First-principles data

ordered Cd$_{0.5}$Zn$_{0.5}$S (space group Cm, no. 8)
functional: PBEsol+D3
calculated smallest direct gap: 1.507 eV

W$_4$Cr$_5$ (space group I4/mmm, no. 139)
functional: r²SCAN+rVV10
formation energy: 0.23 eV/atom

Y$_2$Mo$_2$Ge$_2$C, (100) thin film, film thickness ~9 Å, plane indexed on the ordered lattice, Cr replacing the outermost Mo atoms
functional: r²SCAN
density of states within about 0.2 eV of the Fermi level: 0.432 states/eV per atom
spin polarisation near the Fermi level: -3.15 %
largest spin moment on one atom: 3.178 μB

Ca$_4$Bi$_2$Sb (space group I-42d, no. 122), Cd incorporated on the Bi sublattice (Cd$_{Bi}$), sublattice concentration 1/8
functional: GGA-PBEsol
density of states within about 0.4 eV of the Fermi level: 0.412 states/eV per atom

CdHgTe2 (space group P3m1), Li substituting for Hg (site 2 of 2), 1 in 8
functional: GGA-PBEsol
substitution energy: -0.79 eV

Ga2AsSb (space group P1), Ge substituting for Sb (site 3 of 4), 1 in 8
functional: r²SCAN
lattice constant a: 4.120 Å
lattice constant b: 7.193 Å
lattice constant c: 14.46 Å
mean distance from the doped site to its 4 nearest neighbours: 2.460 Å
change in volume per atom: -1.457 %

MgO2 (space group Pa-3), Zr substituting for Mg, 1 in 8
functional: PBE0
calculated widest gap near the Fermi level: 4.708 eV
calculated gap between filled and empty levels: 4.708 eV
lab value: MgO2 (Pa-3): optical gap 4.41 eV (nanostructure, UV-Vis absorption)

Sr$_2$Zr$_3$O$_8$ (space group C2/m, no. 12), H incorporated on the O sublattice (H$_{O}$) (site 1 of 3), sublattice concentration 1/16
functional: GGA-PBEsol
net spin moment of the cell: 0.959 μB
largest spin moment on one atom: 0.138 μB

In$_5$PAs$_2$Sb$_2$ (space group Imm2, no. 44), Al incorporated on the In sublattice (Al$_{In}$) (next to 2 P and 2 Sb), 10% Al doping
functional: r²SCAN
lattice constant a: 4.379 Å
lattice constant b: 21.94 Å
lattice constant c: 6.200 Å
mean distance from the doped site to its 4 nearest neighbours: 2.559 Å
change in volume per atom: -2.121 %

ScZrIn, (100) thin film, with a thickness of about 8 Å
functional: LDA
work function: 3.36 eV

TiPtGe$_2$(010) surface (space group Pmc2$_1$, no. 26), 19.3 Å thick
functional: GGA-PBEsol
density of states within about 0.2 eV of the Fermi level: 0.665 states/eV per atom

Y4RhNi (space group C2/c)
functional: r²SCAN+rVV10
formation energy: -0.41 eV/atom

HfTaNb(100) surface (space group I4mm, no. 107), 8.4 Å thick
functional: r²SCAN
surface energy: 2.18 J/m2

CaPtPdIn(110) surface (space group F-43m, no. 216), 7.1 Å thick
functional: r²SCAN
work function: 3.41 eV

Mg$_4$Ag$_3$ (space group R-3, no. 148), neutral Ag antisite on the Mg site (Ag$_{Mg}$) (next to 6 Ag and 2 Mg), 28-atom simulation cell, Ag-rich chemical potentials
functional: OFR2
remark: doubtful: it includes the strain energy of another functional's geometry
formation energy: -0.16 eV

RbNa2H3 (space group Immm), (010) surface, 9.5 Å film
functional: SOGGA
electron affinity: 0.86 eV

Ag$_4$CuIn (space group P4/mmm, no. 123), Au incorporated on the Ag sublattice (Au$_{Ag}$) (13-fold site), sublattice concentration 1/16
functional: GGA-PBEsol
density of states within about 0.4 eV of the Fermi level: 0.296 states/eV per atom

Rh$_2$NiGe(110) surface (space group Fm-3m, no. 225), 4.2 Å thick
functional: SOGGA
remark: doubtful: it includes the strain energy of another functional's geometry
surface energy: 2.06 J/m2

gallium-III(001) surface (space group I4/mmm, no. 139), 11.2 Å thick
functional: LDA
remark: doubtful
work function: 4.26 eV
lab value: Ga (Cmce): work function 4.32 eV (polycrystal, photoelectric effect)

Ca$_3$ZrPd$_4$(110) surface (space group P4/mmm, no. 123), 12.0 Å thick
functional: GGA-PBEsol
remark: doubtful
density of states within about 0.2 eV of the Fermi level: 0.554 states/eV per atom

Cr2B (space group I4/mcm), Ga substituting for B, 1 in 8
functional: optB88-vdW
density of states within about 0.4 eV of the Fermi level: 0.901 states/eV per atom

BaMgAsF (space group P4/nmm), Ge substituting for As, 1 in 8
functional: r²SCAN
remark: doubtful
net spin moment of the cell: 0.333 μB
largest spin moment on one atom: 0.108 μB

lanthanum yttrium sulfide(100) surface (space group P2$_1$/m, no. 11), 15.6 Å thick
functional: GGA-PBEsol
ionization energy: 5.51 eV

K$_8$Na$_3$Tl$_{13}$ (space group R-3m, no. 166)
functional: r²SCAN+SOC
formation energy: -0.24 eV/atom

Ba$_2$V$_3$O$_9$ (space group P2$_1$, no. 4), P incorporated on the vanadium sublattice (P$_{V}$) (site 1 of 3), sublattice concentration 1/6
functional: MGGAC
net spin moment of the cell: 1.986 μB
largest spin moment on one atom: 1.019 μB

ZrRuAl (space group P31m, no. 157), Sn incorporated on the Al sublattice (Sn$_{Al}$), sublattice concentration 1/9
functional: HSE
density of states within about 0.4 eV of the Fermi level: 0.523 states/eV per atom

Sc4TeSe (space group P21/m), Mo substituting for Sc (11-fold site), 1 in 16
functional: GGA-PBEsol
lattice constant a: 6.091 Å
lattice constant b: 5.698 Å
lattice constant c: 7.538 Å
mean distance from the doped site to its 11 nearest neighbours: 2.968 Å
change in volume per atom: -2.257 %

Y$_2$ZnSn (space group P2$_1$/m, no. 11)
functional: BEEF-vdW
calculated band gap: 0.00 eV

YNbSi (space group P4/nmm), (100) surface, 13.9 Å film
functional: r²SCAN+SOC
calculated band gap: 0.00 eV

thortveitite-type indium disilicate, Mo incorporated on the In sublattice (Mo$_{In}$), sublattice concentration 1/6
functional: HSE
substitution energy: 0.48 eV

Pt$_3$AgCu$_8$ (space group C2/m, no. 12)
functional: r²SCAN
formation energy: -0.11 eV/atom

CdHg$_2$ZnS$_4$ (space group R3m, no. 160), neutral S vacancy (V$_{S}$) (next to 3 Cd and 1 Hg), pure-element reservoirs, 32-atom supercell
functional: HSE
remark: doubtful: it includes the strain energy of another functional's geometry
formation energy: 2.14 eV